{"compound": "CdSiSe", "space_group": "P3m1", "system": "at 1 GPa", "method": "rMS-RPBEl", "average volume per atom [Å3/atom]": 21}
{"compound": "Zn6STe5", "space_group": "P3m1", "method": "Stillinger-Weber (force field)", "average volume per atom [Å3/atom]": 27}
{"compound": "In3Al2Sb3P2", "space_group": "C2/m", "method": "PBEsol", "ρ [g cm⁻³]": 6.048, "average nearest-neighbor distance ⟨dNN⟩ [angstrom]": 2.651, "lattice parameter along the a axis [angstrom]": 14.47, "b lattice parameter [angstrom]": 3.664, "unit-cell edge length c [angstrom]": 10.38, "β angle of the conventional unit cell [deg]": 124.5}
{"compound": "rhombohedral antimony(III) sulfide", "space_group": "R-3c, #167", "method": "r²SCAN", "average volume per atom [Å3/atom]": 28, "expt.": "Sb2S3 (Pnma): volume 24.37 Å³/atom (diffraction)"}
{"compound": "rhombohedral Al5As6In2Sb", "space_group": "R3m, #160", "system": "+0.75% uniaxial strain parallel to [1-100]", "method": "r²SCAN", "average lateral strain [%]": -0.183}
{"compound": "orthorhombic ordered Ba0.75Ca0.25O", "space_group": "Cmmm, #65", "method": "HSE06+BSE", "refractive index at 589 nm including excitonic effects": 2.097}
{"compound": "hexagonal chromium diphosphide", "space_group": "P-6m2, #187", "method": "SevenNet-l3i5 (machine-learned potential)", "K0 [GPa]": 170}
{"compound": "rhombohedral PtS8Ti3", "space_group": "R-3m, #166", "system": "(0001)-plane biaxial strain: +1.5%", "method": "r2SCAN+D3(BJ)", "average volume per atom [Å3/atom]": 20}